[r2SCAN+rVV10] Bi2OSe2 (Cmc21): first-neighbor distance r(Bi–O) = 2.19 Å, first-neighbor distance r(Bi–Se) = 2.81 Å
[r2SCAN meta-GGA] monoclinic ThTa₂O₇ (C2/m): u_rms(Th) along a at 298 K = 0.078 Å, rms displacement of Th along the b axis at 298 K = 0.059 Å, Th c-axis RMS displacement at 298 K = 0.062 Å, u_rms(Ta) along a at 298 K = 0.060 Å, rms displacement of Ta along the b axis at 298 K = 0.057 Å, Ta c-axis RMS displacement at 298 K = 0.055 Å
[r2SCAN+rVV10] rhombohedral CrSiTe₃ (R3̄), absolute temperature 300 K: phonon thermal conductivity = 11 W/m·K, κ_lat without phonon-isotope scattering = 11 W/m·K, lattice thermal conductivity including grain-boundary scattering (100 nm grains) = 5.3 W/m·K, phononic thermal diffusivity = 7.8 mm²/s, isochoric volumetric heat capacity = 1.38 MJ/(m³ K), specific-heat-weighted anharmonic phonon linewidth in percent of frequency = 0.72 [experiment: thermal conductivity = 1.15 W/(m K) (polycrystal, 95% dense, 295 K, laser flash)]
[r2SCAN+U] orthorhombic NdTiO₃ (Pnma): one-dimensional rms displacement of Nd atoms at 298 K = 0.071 Å, one-dimensional rms displacement of Ti atoms at 298 K = 0.061 Å, one-dimensional rms displacement of O atoms at 298 K = 0.081 Å
[r2SCAN meta-GGA] LiSr4Si4N8F (P4nc): largest component of the Pockels tensor = 0.54 pm/V, largest product of the cubed refractive index and the Pockels coefficient = 4.61 pm/V, maximum n³r/ε with ε along the applied field = 0.32 pm/V
[r2SCAN+rVV10] monoclinic GeTeSe (P2₁/m), absolute temperature 600 K: median mean free path of heat-carrying phonons = 6.3 nm, median phonon group velocity (heat-carrying modes) = 1.5 km/s, median relaxation time of heat-carrying phonons = 3.6 ps
[HSE06+SOC] triclinic In₂SiS₃ (P1̄), holes: Seebeck coefficient (1e+18 cm⁻³ doping, 600 K) = 632 μV/K, Seebeck coefficient (1e+19 cm⁻³ doping, 600 K) = 435 μV/K, Seebeck coefficient (1e+20 cm⁻³ doping, 600 K) = 244 μV/K, Seebeck coefficient (1e+21 cm⁻³ doping, 600 K) = 84 μV/K
[HSE06 hybrid DFT] BaCu2SnS4 (P3121), Sn 3d5/2 core level: binding energy below the valence band edge = 483.13 eV